Benchmark for PtGa (P213)

Lattice constant a
- calculated, PBE: 4.972 Å
- calculated, r2SCAN: 4.922 Å
- calculated, PBEsol: 4.903 Å
- experiment: 4.91 Å (FeSi type, X-ray diffraction)
- experiment: 4.911 Å (chiral cubic, FeSi-type, single crystal, 300 K, single-crystal X-ray diffraction)

Band gap
- calculated, LDA: 0.00 eV
- calculated, PBE: 0.00 eV
- calculated, r2SCAN: 0.00 eV
- calculated, PBEsol: 0.00 eV
- calculated, HSE06: 0.00 eV
- calculated, vdW-DF: 0.00 eV
- calculated, LAK: 0.00 eV
- experiment: 0 eV (B20, a metal, no gap)

Melting point
- calculated, r2SCAN: 1077 K
- experiment: 1104 °C, or 1377 K